DFT results

Formula & Symmetry & System & Functional & Theoretical minimum direct energy gap [eV] & measured \\
\hline
SnS2 & Fd-3m & - & LDA & 1.087 & SnS2 (CdI2 type, P-3m1): smallest direct gap 2.88 eV (single crystal, forbidden direct transitions, optical absorption) \\
zinc-blende AlP & F-43m & - & MS2 & 4.056 & smallest direct gap 3.6 eV (298 K) \\
cubic RbPbI3 & Pm-3m & on the lattice of CsPbI3 & r²SCAN & 1.732 & - \\
Cu2ZnSnSe4 & I-42m & +0.5% biaxial strain in the (100) plane & HSEsol & 0.380 & unstrained Cu2ZnSnSe4 (tetragonal (kesterite or stannite), I-4): band gap 0.93 eV (300 K, spectroscopic ellipsometry) \\
AlB$_5$N$_6$ & No. 38 & at p = 4.5 GPa & r²SCAN+D3(BJ) & 3.215 & - \\
hexagonal cadmium selenide & - & - & GGA-PBEsol & 0.531 & band gap 1.7 eV (hexagonal) \\
ordered Ga$_{0.5}$Al$_{0.5}$N & No. 8 & +1% (100) biaxial strain & rev-vdW-DF2 & 2.825 & - \\
hafnium carbide (HfC) & No. 186 & initially P63mc, polymorph 1 & rSCAN & 1.151 & - \\
Pb2HfSnO6 & Pmm2 & - & HSE06@PBE & 3.937 & - \\
zinc-blende InAs & F-43m & -3% biaxial strain in the (001) plane & HSE06 & 0.475 & unstrained InAs (F-43m): band gap 0.36 eV \\
La$_2$YTaO$_7$ & No. 65 & at p = 10 GPa & HSE06@PBE & 4.628 & - \\
cesium hexafluorosilicate (Cs$_2$SiF$_6$) & No. 225 & at the lattice parameters of Rb$_2$SiF$_6$ & GGA-PBE & 7.628 & - \\
ordered In$_{0.5}$Ga$_{0.5}$As & No. 156 & - & r²SCANh & 0.779 & In0.5Ga0.5As (alloy, F-43m): band gap 0.81 eV \\
ordered Zn$_2$Sn$_{0.5}$Si$_{0.5}$O$_4$ & No. 216 & - & WC & 1.535 & - \\
YScInN$_3$ & No. 107 & - & GGA-PBE & 0.665 & - \\
ordered In$_{0.75}$Ga$_{0.25}$Se$_{0.75}$S$_{0.25}$ & - & nanosheet, biaxial strain ε$_∥$ = +1.5% & WC & 1.284 & - \\